Hf$_{7}$Ir$_{2}$Te$_{2}$ (hafnium iridium telluride) (Imm2)
functional: r2SCAN
calculated band gap E$_{g}$: 0.00 eV

Na$_{2}$Zn$_{2}$O$_{3}$ (sodium zinc oxide) (P4$_{3}$2$_{1}$2)
functional: HSE06
calculated band gap E$_{g}$: 2.94 eV

Ca$_{4}$Ga$_{4}$Al$_{2}$O$_{12}$(O$_{2}$) (Cm)
functional: HSE06
calculated band gap E$_{g}$: 4.68 eV

InAlS2 (I4/mcm)
functional: HSE06
calculated band gap E$_{g}$: 0.33 eV

CuAl$_{21}$S$_{32}$ (copper aluminum sulfide) (P-4m2)
functional: HSE06
calculated band gap E$_{g}$: 2.02 eV

SbSeCl (P3m1)
functional: DD-r²SCANH with spin-orbit coupling
calculated band gap E$_{g}$: 1.53 eV

LiIn$_{7}$V$_{7}$O$_{28}$(ClO$_{4}$) (P1)
functional: r²SCANh
calculated band gap E$_{g}$: 4.54 eV

CoGaAl$_{2}$O$_{6}$ (cobalt gallium aluminum oxide) (P2/c)
functional: HSE06
calculated band gap E$_{g}$: 3.92 eV

Ca4As2O (Pnma)
functional: r²SCAN+rVV10
calculated band gap E$_{g}$: 1.06 eV

Ga$_{3}$Al$_{2}$O$_{6}$(AsO$_{4}$) (R-3)
functional: r²SCAN+rVV10
calculated band gap E$_{g}$: 2.92 eV

NaBiNiWO$_{6}$ (R3)
functional: HSE06
calculated band gap E$_{g}$: 3.46 eV

Ga$_{19}$BiAs$_{20}$ (gallium bismuth arsenide) (I-4)
functional: r²SCANh
calculated band gap E$_{g}$: 0.78 eV

Pd$_{4}$Pt$_{4}$Bi intermetallic (I4/mmm)
functional: r²SCAN+rVV10
calculated band gap E$_{g}$: 0.00 eV

In$_{3}$SbO$_{6}$ (R-3)
functional: HSE06
calculated band gap E$_{g}$: 3.47 eV

defect chalcopyrite manganese thiogallate
functional: HSE06
calculated band gap E$_{g}$: 3.52 eV
measured: band gap = 3.75 eV (single crystal, along c, spectroscopic ellipsometry)

beta′-molybdenum(VI) oxide
functional: r²SCAN+U
calculated band gap E$_{g}$: 2.05 eV
measured: MoO3 (Pnma): band gap = 2.8 eV (powder, diffuse reflectance)

SnGe6Si (R3m), start: HSE06
functional: GW (G0W0 from HSE06)
calculated band gap E$_{g}$: 0.55 eV

Cs$_{2}$NaAlAs$_{2}$ (cesium sodium aluminum arsenide) (Ibam)
functional: HSE06
calculated band gap E$_{g}$: 2.08 eV

BaHfSe$_{3}$ (barium hafnium selenide) (Cmcm)
functional: HSE06
calculated band gap E$_{g}$: 0.95 eV

Ba24AgN8F23 (No. 1)
functional: r²SCANh
calculated band gap E$_{g}$: 1.88 eV

cadmium sulphide (C2/m)
functional: HSE06
calculated band gap E$_{g}$: 2.27 eV
measured: CdS (phase not stated): band gap = 2.4 eV (bulk crystal)

Ag$_{4}$SnGe$_{3}$P$_{4}$H$_{12}$I$_{12}$ (P1)
functional: HSE06
calculated band gap E$_{g}$: 2.17 eV

Ca$_{2}$MgTeO$_{6}$ (P-1)
functional: HSE06
calculated band gap E$_{g}$: 4.88 eV

Al$_{3}$O$_{4}$(OH) (C2)
functional: DD-r²SCANH
calculated band gap E$_{g}$: 9.88 eV

SrBe$_{2}$As$_{2}$ (strontium beryllium arsenide) (P-3m1)
functional: HSE06
calculated band gap E$_{g}$: 1.14 eV

CsLuO2 (P63/mmc)
functional: HSE06
calculated band gap E$_{g}$: 4.04 eV

Sr$_{4}$Bi$_{2}$O (strontium bismuth oxide) (I4/mmm)
functional: HSE06 with spin-orbit coupling
calculated band gap E$_{g}$: 0.89 eV

Hg11RuTe4S8 (P1)
functional: HSE06
calculated band gap E$_{g}$: 0.00 eV

SrRhAsF (P4/nmm)
functional: r2SCAN
calculated band gap E$_{g}$: 0.00 eV

La$_{2}$SiSb (Cmcm)
functional: r2SCAN
calculated band gap E$_{g}$: 0.00 eV

Ag24As7PS32 (Cm)
functional: r²SCANh
calculated band gap E$_{g}$: 1.59 eV

thiogallate-type cadmium aluminum selenide
functional: GW (G0W0 from r²SCAN)
calculated band gap E$_{g}$: 3.71 eV
measured: band gap = 3.08 eV (13 K, optical energy gap)